Simulation summary

In experiments on CFKO3Sr (P-6m2), the optical gap is 6.36 eV (single crystal, UV transmission cut-off wavelength). At the GW (G₀W₀@r2SCAN) level, hexagonal CFKO3Sr (space group P-6m2) shows a theoretical band-gap energy of 7.57 eV.

At the DFT-r2SCAN level, monoclinic Hg4B4O8·H2O (space group C2) (remark: with a line 84% as strong at 173 cm⁻¹) shows a Raman shift of the strongest line from 120 to 400 cm⁻¹ of 144 cm^-1.

At the r2SCAN+rVV10, from the Fermi surface level, Nb4C2PF2 (space group R3m) shows an average unscreened plasma frequency of 4.42 eV.

At the DFT-r2SCAN level, orthorhombic Ga2LuPd (space group Cmcm) shows a V/N of 17.6 Å³ per atom.

At the r2SCAN+D4 level, Al(SH)S (space group Pm) shows a magnetic moment per atom of 0.00 μ_B/atom.

At the DFT-r2SCAN level, orthorhombic BiBrS (space group Pnma) shows an electron effective mass m* of 0.51 m0.

According to DFT-r2SCAN, monoclinic Na2O11Ti5 (space group C2/m) has an ion-clamped dielectric constant of 4.86, a lowest optic-mode frequency ω_opt,min of 50 cm^-1, a top of the phonon spectrum at Γ with the LO–TO correction applied of 977 cm^-1 and an in-phase vibration frequency of Na and its periodic replicas of 135 cm^-1.

At the isotropic Eliashberg theory in PBEsol level, DyIr3B2 (space group P6/mmm) shows an isotropic Eliashberg Tc of 4.9 K.

At the DFT-HSE06 level, rhombohedral O6SbYZn2 (space group R3) shows a theoretical band-gap energy of 3.98 eV.

According to DFT-r2SCAN, tetragonal AsLiOs (space group P4/nmm) has a ΔHf of -0.32 eV atom⁻¹.

According to r2SCAN with spin-orbit coupling, Rb2TiBr6 (space group Fm-3m) has a VB-edge spin splitting Δv from r2SCAN of 0.000 meV, a Rashba parameter at the VBM (r2SCAN) of 0.00 eV Å, a r2SCAN spin splitting at the conduction band minimum of 0.000 meV, a Rashba parameter at the conduction band minimum (r2SCAN) of 0.00 eV Å and a valley splitting Δv of the valence band edge at the r²SCAN level of 0.000 meV.

At the DFT-r2SCAN level, tetragonal HgPt3Zn2 (space group P4/mmm) shows a V/N of 15.3 Å³ per atom.

Measurements on ZnV2O6 (C2) find a volume of 11.07 Å³/atom (diffraction). According to DFT-r2SCAN, ZnV2O6 (space group Amm2) has a V/N of 11.3 Å³ per atom.

According to r2SCAN+rVV10, triclinic HKO3Te (space group P1) has a V/N of 16.2 Å³ per atom.

According to DFT-r2SCAN, Y2Os3Be (space group P63/mmc) has a theoretical band-gap energy of 0.00 eV.

According to DFT-HSE06, orthorhombic O5PTa (space group Imm2) has a theoretical smallest direct band-gap energy Eg,dir of 5.38 eV and a density of 5.88 g cm⁻³.

According to DFT-HSE06, Ba5O4(O2) (space group Cm) has a theoretical band-gap energy of 3.45 eV.

According to DFT-HSE06, BaSrCdSb2 (space group Cmc21) has a ΔHf of -1.03 eV atom⁻¹.

According to DFT-PBEsol, monoclinic C2Zr3 (space group C2/m) has a mean linear thermal expansion coefficient at 300 K (full QHA, PBEsol) of 5.1 ppm/K and a degree of compensation of positive thermal expansion by NTE modes at T = 300 K, calculated with PBEsol of 0.0 %.

At the a symmetry test for piezoelectricity level, orthorhombic O2Zr (space group Pbcm) shows a largest ratio of the squared effective piezoelectric coefficient e31,f to the absolute permittivity of 0.0 GPa, a dh of 0.0 pC/N, a largest shear component of the piezoelectric tensor dij of 0.0 pC/N and a largest squared coupling factor of the thickness-shear mode of 0.0 %.

At the the Bethe-Salpeter equation (on r2SCAN's bands) level, cubic O3RaZr (space group Pm-3m) shows a Bethe-Salpeter binding energy Eb of the first singlet exciton of 0.353 eV, a first bright exciton energy above S1 of 22 meV, a first bright exciton's total oscillator strength of 2.52 per nm³ and a ΔEST of 20.2 meV.

At the a learned potential, harmonic, on a structure that the potential relaxed and DFT didn't level, K2Li4Cu9Si5 (space group P4/nmm) (element: K) shows a lowest zone-center optical phonon frequency (MLIP, imaginary shown as negative) of 22 cm^-1, a MLIP highest zone-center phonon frequency without the non-analytical correction of 459 cm^-1, a lowest phonon frequency at cell-doubling wavevectors from a machine-learning potential (negative if imaginary) of -5 cm^-1 and a maximum phonon frequency (machine-learning potential) of 467 cm^-1.

According to DFT-r2SCAN, hexagonal CuGeSc (space group P-62m) has a ΔHf of -0.71 eV atom⁻¹.

According to a calculation of effective masses (r2SCAN on HSE06's structure, without spin-orbit coupling), KAcO2 (space group R-3m) has a minimum eigenvalue of the hole effective-mass tensor of 1.49 m0, a largest principal effective mass of holes of 6.48 m0, a VB1–VB2 splitting at the VBM of 0.11 eV, a minimum CB to CB+1 separation ΔE_min around the CBM of 2.64 eV and a minimum energy spacing between the highest and second-highest valence bands near the band edge of 0.04 eV.